Computed values

AsCaIMg (space group Pmm2), +1% (001) biaxial strain
functional: PBE+D3(BJ)
computed band gap: 1.2 eV

MgZnF4 (space group I41/amd), on the lattice of CdZnF4
functional: HSE06@PBE
computed band gap: 5.7 eV

Ruddlesden-Popper barium orthoplumbate
functional: HSE06@PBE
computed band gap: 2.3 eV
observed: band gap 1.7 eV (tetragonal, powder)

low quartz (silicon dioxide)
functional: r2SCAN
computed band gap: 6.3 eV
observed: band gap 9.0 eV (quartz, approximate)

PbAl2HfO6 (space group P4/mmm), at 6 GPa
functional: HSE06@PBE
computed band gap: 3.5 eV

Ti3Se2O4 (space group C2), -3% biaxial strain in the (001) plane
functional: PBE
computed band gap: 1.4 eV

ordered Mg0.4Zn0.6O (space group Cm), -1.2% (001) biaxial strain
functional: r2SCAN
computed band gap: 2.1 eV
observed: Mg0.4Zn0.6O (alloy, wurtzite, P63mc): optical gap 4.35 eV (film, 298 K, approximate, excitonic absorption edge, barrier layers, optical transmittance)

AsBi2ClLu2 (space group P3m1), at 3 GPa
functional: PBE+D3(BJ)
computed band gap: 0.0 eV

CoFe2Ni3Pt2 (space group Pmm2)
functional: PW91
computed band gap: 0.0 eV

ThGa2C (space group R-3m)
functional: PBEsol
computed band gap: 0.0 eV

GaN6Sc2Y3 (space group Cm)
functional: PBEsol
computed band gap: 0.4 eV

MoSSe, sheet
functional: r2SCAN
computed band gap: 1.6 eV